DFT results

[DFT (PBEsol)] alpha-NbO2: ΔH_f = -2.62 eV/atom [measured: formation enthalpy = -795 kJ/mol, or -2.747 eV/atom (298 K)]
[SCAN] CsTa3O6(SeO3)2 (P-3m1): ΔH_f = -2.32 eV/atom
[r²SCANh] Y2Mo4O15 (P21/c): ΔH_f = -2.59 eV/atom
[SCAN] Nb3Br8 (R-3m): ΔH_f = -1.09 eV/atom
[r²SCAN+D3] CdSc2S4 thiospinel: ΔH_f = -1.84 eV/atom
[revPBE+D3] gamma′-Ni3Al: ΔH_f = -0.47 eV/atom [measured: formation enthalpy = -153.1 kJ/mol, or -0.3967 eV/atom (cubic, 298 K)]
[revPBE+D3] PtHg2 (#123): ΔH_f = 0.03 eV/atom [measured: formation enthalpy = -0.1534 eV/atom (quoted)]
[r²SCAN+rVV10] La2O2(SO4) (#15): ΔH_f = -3.02 eV/atom
[DFT (PBE)] alpha-SnS: ΔH_f = -0.45 eV/atom [measured: formation enthalpy = -100 kJ/mol (298 K)]
[r2SCAN meta-GGA] YSAG (Y3Sc2Al3O12): ΔH_f = -3.71 eV/atom
[r2SCAN meta-GGA] Pd2ZrGa (#225): ΔH_f = -0.74 eV/atom
[PET-OMATPES (a learned potential that was trained on r²SCAN), at its own relaxed structure and not DFT's] Ru2MnGe (Fm-3m): ΔH_f = -0.39 eV/atom
[PBE+D3] GdMnO3 (Pnma): ΔH_f = -2.68 eV/atom
[DFT (PBEsol)] cubic ZrO2 (Fm-3m): ΔH_f = -3.47 eV/atom [measured: ZrO2 (baddeleyite, P21/c): formation enthalpy = -258.2 kcal/mol]
[PBE0] pseudo-hollandite TlCr5Se8: ΔH_f = -0.85 eV/atom
[RPBE] calcite-type GaBO3: ΔH_f = -1.92 eV/atom
[DFT (PBEsol)] A15 V3Ge (#223): ΔH_f = -0.39 eV/atom [measured: formation enthalpy = -141.2 kJ/mol (cubic, 298 K)]
[r2SCAN meta-GGA] Cs2ZnGe3Se8 (#19): ΔH_f = -0.77 eV/atom
[revTPSS] C15 YFe2 (Fd-3m): ΔH_f = 0.01 eV/atom
[r²SCAN+rVV10, corrected for spin-orbit coupling] La2O2Te (#139): ΔH_f = -3.34 eV/atom
[RPBE] half-Heusler TiNiSb: ΔH_f = -0.47 eV/atom
[r²SCAN+D4] rutile TiO2 (#136): ΔH_f = -3.37 eV/atom [measured: formation enthalpy = -945 kJ/mol (rutile, 298 K)]
[r²SCAN+D3] pyrite-type ZnS2: ΔH_f = -0.53 eV/atom
[DFT (PBEsol)] AuCu3-type YPd3: ΔH_f = -0.86 eV/atom [measured: formation enthalpy = -316 kJ/mol (direct synthesis calorimetry)]